Computed values

[GGA-PBEsol] CdMg₄O₆Zn (space group Pm, #6): atomic volume = 15.3 Å3/atom
[TM] Fe2CoIr6 (space group P-31m), +4.5% biaxial strain in the (0001) plane: atomic volume = 14.1 Å3/atom
[GGA-PBEsol] AgAu₄In (space group C2/m, #12): atomic volume = 17.5 Å3/atom
[PBE0] Cd₂MgO₇Zn₄ (space group Cm, #8), biaxially strained by -1% in the (001) plane: atomic volume = 10.6 Å3/atom
[GGA-PBEsol] NaNbSe2 (space group P63/mmc): atomic volume = 20.0 Å3/atom; vs experiment: volume 20.10 Å³/atom (diffraction)
[GGA-PBEsol] HfTa₂W₃ (space group Cmm2, #35): atomic volume = 17.0 Å3/atom
[PET-OMat-S (machine-learned potential)] CuHfPdRh (space group Pmmm, #47): atomic volume = 15.1 Å3/atom
[r2SCAN+SOC] Ta2Nb4Mo5W (space group I4/mmm): atomic volume = 16.7 Å3/atom
[OFR2] Ca₂PdRh (space group Fm-3m, #225): atomic volume = 20.0 Å3/atom
[r²SCAN] C₃GeSi₄ (space group P-43m, #215), biaxially strained by -1.6% in the (001) plane: atomic volume = 12.4 Å3/atom
[GGA-PBEsol] Al₅MoTi₂ (space group I4/mmm, #139): atomic volume = 15.3 Å3/atom
[PET-OMAD-S (machine-learned potential)] M-O₄TaY (space group C2/c, #15): atomic volume = 12.1 Å3/atom; vs experiment: O4TaY (P2/c): volume 12.25 Å³/atom (diffraction)
[GGA-PBEsol] FeNi₁₀Pt (space group C2/m, #12), uniaxial [010] strain of -1.6%: atomic volume = 10.9 Å3/atom
[MS-B86bl] Cd₃SeTe₂ (space group Imm2, #44): atomic volume = 33.4 Å3/atom
[r²SCAN] SrYAuSeTe2 (space group Cmcm): atomic volume = 28.7 Å3/atom
[MACE-MPA-0+D3(BJ) (machine-learned potential)] HfO₈TiZr₂ (space group Pm, #6), biaxially strained by +2% in the (001) plane: atomic volume = 20.5 Å3/atom